When Si₅CGe₄ in I4̄m2, #119 (pressure: 6 GPa) is calculated with r2SCAN+SOC, the density of states within about 0.2 eV of the Fermi energy is 0.034 states/eV per atom. We ran HSE06 on Li₅Se in P6̄2m, #189 and found that its density of states within about 0.2 eV of the Fermi energy is 0.319 states/eV per atom. Experimentally, Na (Im-3m) has a plasma energy of 5.7 eV (Drude fit to optical data). When body-centered cubic sodium is calculated with r2SCAN+D3(BJ)-ATM, the density of states within about 0.2 eV of the Fermi energy is 0.433 states/eV per atom, the average band velocity magnitude at E_F is 11.29 10⁵ m/s, the ħω_p (directional average) is 6.220 eV and the ρ × λ (directional average) is 13.92 10⁻¹⁶ Ω m². When Ru₃Pd₃Ge₂Si in Amm2, #38 is calculated with HSE06, the density of states within about 0.2 eV of the Fermi energy is 0.337 states/eV per atom. We ran AM05 on ZrNb₃C₄ in I4/mmm, #139 and found that its density of states within about 0.2 eV of the Fermi energy is 0.334 states/eV per atom. When Ca₂Pt₃Au in R3̄m, #166 is calculated with v2-sregTM, the density of states within about 0.2 eV of the Fermi energy is 0.590 states/eV per atom. We ran HSE06 on Pd₂AuCu₃ in P4/mmm, #123 and found that its density of states within about 0.2 eV of the Fermi energy is 0.186 states/eV per atom. When TiNb₂Mo in F4̄3m, #216 is calculated with LDA, the density of states within about 0.2 eV of the Fermi energy is 1.414 states/eV per atom and the average band velocity magnitude at E_F is 4.645 10⁵ m/s. When Y2Zr2Ag in I4/mmm is calculated with r2SCAN, the density of states within about 0.2 eV of the Fermi energy is 1.204 states/eV per atom. We ran HSEsol on chromium diarsenide (CrAs₂) in C2/m, #12 (under uniaxial strain of +4.5% in the [001] direction, other dimensions fixed) and found that its density of states within about 0.2 eV of the Fermi energy is 0.096 states/eV per atom, its energy relative to the unstrained structure is 26.64 meV/atom and its uniaxial stress (tension positive) is 12.75 GPa. We ran HSE06 on NbCoAg in P6₃/mmc, #194 and found that its density of states within about 0.2 eV of the Fermi energy is 0.565 states/eV per atom, its spin polarization P close to the Fermi level is -56.14 % and its largest on-site spin moment is 2.196 μ_B. When VO2 in Fm-3m is calculated with PBEsol, the density of states within about 0.2 eV of the Fermi energy is 0.660 states/eV per atom, the average band velocity magnitude at E_F is 1.471 10⁵ m/s, the spin polarization P close to the Fermi level is 100 % and the largest on-site spin moment is 1.112 μ_B.